DFT results

crystal  space group  case  measured  method  result
CuSnO2  P4mm  +0.5% biaxial strain in the (001) plane  -  rev-vdW-DF2  unit-cell edge length a 3.847 Å; cell length c 4.324 Å; ρ 5.561 g/cm3; ⟨dNN⟩ 2.032 Å; shortest center-to-vertex distance in the Cu coordination polyhedron 1.954 Å; d_max from Cu to its first coordination shell 1.954 Å
monoclinic silver chromite  C2/m, #12  -1% equibiaxial strain in (100)  unstrained AgCrO2 (delafossite type, R-3m): density 6.63 g/cm³  DFT-PBEsol  unit-cell edge length a 5.009 Å; lattice constant b 2.935 Å; cell length c 6.367 Å; ρ 6.980 g/cm3; ⟨dNN⟩ 1.995 Å; shortest center-to-vertex distance in the Ag coordination polyhedron 2.087 Å
rhombohedral TaWMoN₃  R3, #146  -0.75% equibiaxial strain in (0001)  -  DFT-PBE  unit-cell edge length a 4.992 Å; cell length c 8.650 Å; ρ 13.42 g/cm3; ⟨dNN⟩ 2.194 Å; shortest center-to-vertex distance in the N coordination polyhedron 2.191 Å; d_max from N to its first coordination shell 2.209 Å
Ba3HfZr2O9  Cmmm  -3% biaxial strain in the (001) plane  -  DFT-PBEsol  unit-cell edge length a 5.732 Å; lattice constant b 17.20 Å; cell length c 4.249 Å; ρ 7.271 g/cm3; ⟨dNN⟩ 2.211 Å; shortest center-to-vertex distance in the O coordination polyhedron 2.015 Å
tetragonal BaZrIn₆  P4/mmm, #123  -  -  DFT-PBEsol  unit-cell edge length a 4.639 Å; cell length c 9.304 Å; ρ 7.609 g/cm3; ⟨dNN⟩ 3.184 Å; shortest center-to-vertex distance in the Ba coordination polyhedron 3.280 Å; d_max from Ba to its first coordination shell 3.423 Å
hexagonal YPbPI₂  P6̄m2, #187  -  -  rVV10  unit-cell edge length a 4.537 Å; cell length c 11.89 Å; ρ 4.549 g/cm3; ⟨dNN⟩ 3.055 Å
orthorhombic Ni₂ZnP₂O₈  Fddd, #70  -  -  PBE+U  unit-cell edge length a 6.690 Å; lattice constant b 11.33 Å; cell length c 15.69 Å
vaterite calcium carbonate (Ama2 model)  -  P = 5 GPa  CaCO3 (Ama2): a = 8.491, b = 6.391, c = 4.503 Å (diffraction, on the paper's own axes); CaCO3 (calcite, R-3c) at ambient pressure: density 2.71 g/cm³ (at STP)  DFT-PBE  unit-cell edge length a 8.545 Å; lattice constant b 6.146 Å; cell length c 4.485 Å; ρ 2.822 g/cm3; ⟨dNN⟩ 1.504 Å; shortest center-to-vertex distance in the O coordination polyhedron 1.291 Å